Experiment gives unstrained InS (Pnnm) a highest zone-centre phonon of 317.6 cm⁻¹ (single crystal, 300 K, Raman scattering). Calculations on orthorhombic InS (indium(II) sulfide) (space group Pnnm) (+1% biaxial strain in the (100) plane, other dimensions held) with r²SCAN (remark: without LO-TO splitting) yield a highest optical phonon frequency at Γ of 333 1/cm. Calculations on Ruddlesden-Popper Fe2Sr3O6 (space group I4/mmm) with r²SCAN (remark: not the ground state; without LO-TO splitting) yield a highest optical phonon frequency at Γ of 618 1/cm.